Simulation summary

AlGa3SiO8 (#8) / DFT-LDA (remark: doubtful: it includes the strain energy of another functional's geometry) / formation energy referenced to the C2/m phases of Al4SiO8 and Ga4SiO8 -6.108 meV atom⁻¹
B2 AuMg / r²SCAN / atomic volume 17.5 Å³/atom; vs lab value: volume = 17.31 Å³/atom (diffraction)
Pt3RhCu2Al6 (I4mm), -2% biaxial strain in the (001) plane / GGA-PBEsol (remark: without LO-TO splitting) / ω_max(Γ) 339 cm^-1
CsNaOsO4 (#82) / DFT-LDA (remark: doubtful) / mean electronic dielectric constant ε∞ 2.685 / orientationally averaged refractive index in the long-wavelength limit 1.639
NaCeS2 (#166), keeping the NaCeSe2 lattice / GGA-PBEsol / calculated energy gap 0.00 eV
BaAg2S2 (#164) / r²SCAN / unit-cell parameter a 4.381 Å / unit-cell edge length c 7.238 Å / volumetric mass density 5.758 g cm⁻³ / mean NN distance 2.758 Å; vs lab value: a = 4.386, c = 7.194 Å (X-ray diffraction)
Ni3PtAs8 (R-3) / r²SCAN / density of states within about 0.4 eV of the Fermi energy 0.212 states/eV per atom / formation energy referenced to the Pa-3 phases of PtAs2 and NiAs2 11.36 meV atom⁻¹
BaAg2SnS4 (I222) / r²SCAN / frequency of the lowest Γ-point optical mode (negative values denote imaginary frequencies) 46.29 cm^-1
ordered LiCl0.75Br0.25 (#221), +2.4% (001) biaxial strain / DSH+SOC / calculated lowest direct band-gap energy E_dir 8.743 eV
NbIrCo (#194), external pressure of 8 GPa / HSE / calculated energy gap 0.00 eV
InGaAl2N4 (#166), uniaxial ε_[0001] = -3%, ε⊥ = 0 / HSE / calculated energy gap 3.56 eV
BaMgRh2N2 (#123) / GGA-PBEsol / volumetric mass density 6.190 g cm⁻³ / mean NN distance 2.128 Å / unit-cell parameter a 5.348 Å / unit-cell edge length c 3.709 Å / avg. NN distance at the Ba site (4 neighbors) 2.674 Å
InAl3P2Sb2 (#8), +1% (001) biaxial strain / HSE / atomic volume 26.1 Å³/atom
ordered Si0.5Ge0.5O2 (#9), -0.8% (001) biaxial strain / r²SCAN (remark: doubtful: two programs disagree under PBEsol) / mean NN distance 1.638 Å
BaSiF6 (#225) / N12 / static dielectric constant ε0 4.5
CsPbIrH6 (#156) / mBJ (remark: doubtful) / harmonic average of the effective mass of holes over crystal directions 7.888 m0
KAsF6 (#148), ε_[0001] = +1.5%, uniaxial / r²SCAN / atomic volume 13.9 Å³/atom; vs lab value: unstrained KAsF6 (R-3): volume = 14.17 Å³/atom (291 K, diffraction)
CaPtAs2O8 (#12), +1% (001) biaxial strain / r²SCAN / atomic volume 13.1 Å³/atom
NbW2Mo9 (Immm) / PET-OMAD-S (machine-learned potential) / E_f -0.03 eV atom⁻¹
BeZnO2 (#122), +1% (100) biaxial strain / GGA-PBEsol / calculated lowest direct band-gap energy E_dir 2.715 eV
AgInSiS4 (#82) / PET-OMat-S (machine-learned potential) / isotropic shear modulus μ (Hill approximation) 19.41 GPa / E_Hill 48.26 GPa / c11 48.90 GPa / c12 21.25 GPa / c13 23.72 GPa / c33 46.82 GPa
alpha-Ga2O3, +1% (10-10) biaxial strain / HSEsol / calculated lowest direct band-gap energy E_dir 4.526 eV; vs lab value: unstrained Ga2O3 (corundum, R-3c): smallest direct gap = 5.32 eV
La2Pd2ZnHgGa4 (#21) / r²SCAN / density of states within about 0.4 eV of the Fermi energy 0.561 states/eV per atom / frequency of the highest optical mode at Γ in the computed cell 219.3 cm^-1
NbZn (#123) / optB88-vdW / E_f -0.07 eV atom⁻¹
CuAt (#216) / DFT-LDA / E_f -0.04 eV atom⁻¹
CaCuTeF (#129), -0.75% (001) biaxial strain / SevenNet-0 (machine-learned potential) (remark: without LO-TO splitting) / ω_max(Γ) 266 cm^-1
ordered Mg0.25Zn0.75O (#160) / GGA-PBEsol / E_f -1.76 eV atom⁻¹
CsSrInCl6 (#149) / PBEsol+D3(BJ) / mean electronic dielectric constant ε∞ 2.505 / orientationally averaged refractive index in the long-wavelength limit 1.583 / optical birefringence (extraordinary minus ordinary) -0.066
CaAu2Si2 (I4/mmm) / r2SCAN+rVV10 / calculated energy gap 0.00 eV
ZnAlAsSe (#160), -1% (0001) biaxial strain / B3LYP / calculated energy gap 2.82 eV
Ta3Ga (#59) / HSE / density of states within about 0.2 eV of the Fermi energy 0.574 states/eV per atom
Na2BaSrBi2 (#115) / HSE / calculated lowest direct band-gap energy E_dir 1.368 eV / harmonic average of the effective mass of holes over crystal directions 0.982 m0